DFT results

| compound | symmetry | case | expt. | functional | volume [Å³ per atom] |
|---|---|---|---|---|---|
| ordered Ta0.5Nb0.5C | P-3m1, No. 164 | - | - | r²SCAN | 12 |
| NiCu2Hg | P4/mmm | - | - | PET-OMAD-S (machine-learned potential) | 13 |
| wurtzite ZnS | - | - | volume 19.81 Å³/atom (diffraction) | SCAN | 19 |
| rock-salt CdS | - | - | CdS (F-43m): volume 24.81 Å³/atom (diffraction) | PBEsol | 20 |
| YPd2Si2 | I4/mmm | - | - | PBE | 17 |
| δ-SnAu | P63/mmc, No. 194 | -0.8% biaxial strain in the (11-20) plane | unstrained SnAu (P63/mmc): volume 22.35 Å³/atom (diffraction) | PET-MAD-S 1.6 (machine-learned potential) | 23 |
| ordered ZnS0.5Te0.5 | R3m, No. 160 | - | - | PBE+D3(BJ) | 24 |
| HfGeN2 | R3m, No. 160 | - | - | PBEsol | 13 |
| B2 PdMg | - | -1% biaxial strain in the (001) plane | unstrained PdMg (Pm-3m): volume 15.78 Å³/atom (diffraction) | PBEsol | 16 |
| Hf2Ge | I4/mcm | -2.4% biaxial strain in the (001) plane | - | PET-OMAD-S (machine-learned potential) | 18 |
| Cu2TaTi | Pmmm, No. 47 | - | - | vdW-DF2 | 16 |
| B1 CaSe | - | +1.5% uniaxial strain along [001] | - | PBEsol | 26 |